Within HSE06 + spin-orbit coupling, mobile electrons in CaHPO4·2H2O (space group Cc, monoclinic) is found to have a thermopower at 600 K for a doping level of 1e+18 cm⁻³ of -494 uV/K, a thermopower at 600 K for a doping level of 1e+19 cm⁻³ of -299 uV/K and a thermopower at 600 K for a doping level of 1e+20 cm⁻³ of -125 uV/K.
Within r²SCAN+rVV10, AuAsS (space group Pca21) is found to have a phonon free energy at 50 K of 33 meV atom⁻¹, a phonon free energy at 100 K of 28 meV atom⁻¹, a phonon free energy at 200 K of 8 meV atom⁻¹, a phonon free energy at 298 K of -23 meV atom⁻¹, a phonon free energy at 600 K of -159 meV atom⁻¹ and a phonon free energy at 1000 K of -399 meV atom⁻¹.
MnAl2O4 (manganese aluminum oxide) (space group Imma, orthorhombic) was studied in r²SCAN+U (remark: without LO-TO splitting), where its maximum zone-center phonon frequency (no LO-TO splitting) equals 746 cm⁻¹. Experimentally, MnAl2O4 (Fd-3m) has a highest zone-centre phonon of 775 cm⁻¹ (single crystal, Raman).
Within r²SCAN+rVV10, Rb1 Sc5 Te8 (space group C2/m, monoclinic) (600 K) is found to have a κ_lat of 0.60 W/(m K), an isotopically pure κph of 0.60 W/(m K), a lattice thermal conductivity at a grain size of 100 nm of 0.54 W/(m K), a lattice component of thermal diffusivity of 0.46 mm²/s, a constant-volume volumetric heat capacity ρc_v of 1.31 MJ/(m³ K) and a heat-capacity-weighted relative anharmonic linewidth (% of phonon frequency) of 6.9.
1T-TiSe2 (space group P-3m1) was studied in r²SCAN+rVV10 (remark: has imaginary modes; may be too low, without LO-TO splitting), where its highest lattice vibrational frequency equals 320 cm⁻¹.
C6 Mn2 Tb3 (space group P6_3/m, hexagonal) was studied in r²SCAN (remark: without LO-TO splitting), where its maximum zone-center phonon frequency (no LO-TO splitting) equals 1360 cm⁻¹.
Within r²SCAN, Cu3 O6 V1 (space group Cmc2_1, orthorhombic) (remark: without LO-TO splitting) is found to have a maximum zone-center phonon frequency (no LO-TO splitting) of 940 cm⁻¹.
2H-copper gallium oxide (space group P6_3/mmc, hexagonal) was studied in r²SCAN, where its hole Fröhlich mass equals 5.2 mₑ and its Fröhlich-model mass m* of conduction electrons equals 0.49 mₑ.
Hole carriers in SrHfO3 (strontium hafnate) (space group Cmcm, orthorhombic) was studied in HSE06 + spin-orbit coupling, where its thermopower at 300 K for a doping level of 1e+18 cm⁻³ equals 684 uV/K, its thermopower at 300 K for a doping level of 1e+19 cm⁻³ equals 486 uV/K, its thermopower at 300 K for a doping level of 1e+20 cm⁻³ equals 293 uV/K and its thermopower at 300 K for a doping level of 1e+21 cm⁻³ equals 135 uV/K.
F1 O2 Sb1 (space group C2/c, monoclinic) was studied in r²SCAN, where its total (electronic + ionic) dielectric constant equals 10.7.
Within r²SCAN + spin-orbit coupling, mobile electrons in In1 Mg2 O6 Ta1 (space group R3, rhombohedral) is found to have a thermopower at 300 K for a doping level of 1e+18 cm⁻³ of -615 uV/K, a thermopower at 300 K for a doping level of 1e+19 cm⁻³ of -417 uV/K, a thermopower at 300 K for a doping level of 1e+20 cm⁻³ of -225 uV/K and a thermopower at 300 K for a doping level of 1e+21 cm⁻³ of -77 uV/K.
SiO2 (silicon dioxide) (space group C222_1, orthorhombic) was studied in r²SCAN, where its n (E ∥ a) equals 1.467, its refractive index for polarisation parallel to the b-axis equals 1.467 and its nc equals 1.469. Measurements on SiO2 (low quartz (β-quartz in the source's naming), P3121) find a refractive index of 1.552 (at 589 nm, along c). Measurements on SiO2 (quartz, P3121) find a refractive index of 1.546 (single crystal, in the basal plane, green light).